Crystal & Symmetry & Method & Remark & Result & experiment \\
\hline
CuPdSc & Cmcm & DFT-r2SCAN & - & closest Cu–Cu contact distance 2.56 Å; closest Pd–Cu contact distance 2.63 Å; closest Sc–Pd contact distance 2.74 Å & - \\
Ni4FeS4 & I-42m & DFT-r2SCAN & - & E_form -0.41 eV atom⁻¹ & - \\
Bi2VTi4 & I4/mcm & DFT-r2SCAN & - & principal EFG component Vzz at the Ti site 1.64 ×10²¹ V/m²; EFG asymmetry (Ti) 0.31; Ti NQCC (absolute value) 9.81 MHz; highest Ti NQR frequency 2.08 MHz; principal EFG component Vzz at the V site -1.88 ×10²¹ V/m²; EFG asymmetry (V) 0.00 & - \\
C16H13FN2O6 & P21 & r²SCAN+rVV10 shifted to the HSE06 gap & - & photon energy at which the direct absorption coefficient reaches 1 μm⁻¹ 4.54 eV; calculated absorption onset energy minus bandgap 0.00 eV; photon energy at which the direct absorption coefficient reaches 10 μm⁻¹ 4.54 eV; α_direct at λ = 589 nm 0.00 per μm; maximum theoretical PV efficiency for a 0.5-micrometer-thick absorber (direct absorption only) 0.0 % & - \\
SnZnSr & P63/mmc & DFT-r2SCAN & - & 11 component of the elastic stiffness tensor in Voigt notation 115 GPa; 12 component of the elastic stiffness tensor in Voigt notation 23.3 GPa; 13 component of the elastic stiffness tensor in Voigt notation 20.4 GPa; 33 component of the elastic stiffness tensor in Voigt notation 55.3 GPa; 44 component of the elastic stiffness tensor in Voigt notation 29.3 GPa & - \\
Bi3AsTe3S3 & R3m & r²SCAN+rVV10 shifted to the HSE06 gap & - & n(0) 4.61; optical permittivity ε_opt 21.2; index of refraction at 589 nm 6.30; long-wavelength birefringence 0.371; optical birefringence at 589 nm 1.564; photon energy at which the direct absorption coefficient reaches 1 μm⁻¹ 0.46 eV & - \\
AlBiBa2O6 & Fm-3m & DFT-r2SCAN & - & E_form -2.45 eV atom⁻¹ & - \\
C10H12O2S4W & P-1 & r²SCAN with spin–orbit coupling & - & r2SCAN Eg w/ SOC 1.41 eV & - \\
YBiWO6 & P-31c & DFT-r2SCAN & - & Pugh's ratio B/G 2.13; longitudinal wave velocity 5.34 km/s; transverse sound velocity 2.87 km/s; mean sound speed 3.20 km/s; θ_Debye 395 K; lower limit of lattice thermal conductivity 1.1 W/m·K & - \\
Lu2CI2 & P-3m1 & r²SCAN+rVV10 & - & electron effective mass in the ab plane 0.32 mₑ; electron effective mass along the c axis 3.3 mₑ & - \\
Sb4O5Cl2 & P21/c & r²SCAN+rVV10 & - & electron effective mass me* at 15° from a 0.98 mₑ; me*[010] 1.2 mₑ; effective electron mass at 15° to the ab-plane normal 2.0 mₑ & - \\
Al4Ni15W & P4/mmm & DFT-r2SCAN & - & plasma energy 2.34 eV; square root of the mean-square Fermi velocity 2.35 ×10⁵ m/s; resistivity–mean free path product (ρλ) 25.3 ×10⁻¹⁶ Ω m²; ħω_p,min 1.35 eV; largest intraband plasma frequency 2.71 eV; figure of merit ρλ along the optimal transport axis 19.2 ×10⁻¹⁶ Ω m² & - \\
HfLa3Sb5 & P63/mcm & r²SCAN+rVV10 & metallic, and in good metals electrons carry most of the heat & Pugh's ratio B/G 1.75; longitudinal wave velocity 3.85 km/s; transverse sound velocity 2.19 km/s; mean sound speed 2.43 km/s; θ_Debye 238 K; lower limit of lattice thermal conductivity 0.49 W/m·K & Debye temperature = 232 K (calorimetric, relaxation calorimetry) \\
BiGaMg6 & Amm2 & DFT-r2SCAN & - & L* 92; CIELAB a* (+ red, − green) -1; CIELAB b* 0.00; chroma in the CIE L*a*b* colour space 1 & - \\
ZrPdBa2O6 & Fm-3m & DFT-r2SCAN & - & K0 165 GPa & - \\
hexagonal BaTiO3 & P63/mmc & DFT-r2SCAN & - & electron DOS mass mde 0.79 mₑ; Nc at 300 K 1.8e+19 per cm³; CB1–CB2 separation 0.13 eV; hole effective mass mp* 2.6 mₑ; valence-band density-of-states effective mass 2.7 mₑ; valence band effective density of states Nv at 300 K 1.1e+20 per cm³ & - \\
Ga4PtRhSr2 & Amm2 & DFT-r2SCAN & - & unscreened Drude plasma frequency ħω_p 4.29 eV; lowest bare plasma energy over all polarisations 3.18 eV; lowest plasmon energy ħω_pl 13.01 eV; −ε′/ε″ (633 nm) 0.69; total solar absorptance of an opaque surface 40 %; VLT (10 nm film) 42 % & - \\
CdCsAsSe3 & P21/c & r²SCAN+rVV10 & - & average net Bader charge per Cs atom 0.82 e; average net Bader charge per Cd atom 0.76 e; average net Bader charge per As atom 0.48 e; average net Bader charge per Se atom -0.69 e & - \\
MnMoV2B4 & Pmm2 & DFT-r2SCAN & - & closest B–B contact distance 1.80 Å; closest Mn–B contact distance 2.22 Å; closest V–B contact distance 2.23 Å; closest Mo–B contact distance 2.28 Å & - \\
Al5CuIrLa & Imm2 & DFT-r2SCAN & - & ε′(633 nm) -0.32; imaginary part of the dielectric function at 633 nm 25 & - \\
Ca10V3O24P3F2 & P-6 & DFT-r2SCAN & - & E_form -3.23 eV atom⁻¹ & - \\
CrPbNaCl6 & P-31c & r²SCAN+U+rVV10 & - & barycentre of the filled part of the Cl 3p band referenced to the valence band edge Ev -2.16 eV & - \\
Pt3Fe & C2/m & DFT-r2SCAN & - & number of electrons in occupied 3d states per Fe atom 6.4; iron 3d band centre (filled states only, Fermi level at zero) -3.78 eV; number of electrons in occupied 5d states per Pt atom 9.0; platinum 5d band centre (filled states only, Fermi level at zero) -3.60 eV & - \\
RuV2 & I4/mmm & DFT-r2SCAN & - & imaginary part of the interband dielectric function at 3 eV 33; imaginary part of the interband dielectric function at 5 eV 10 & - \\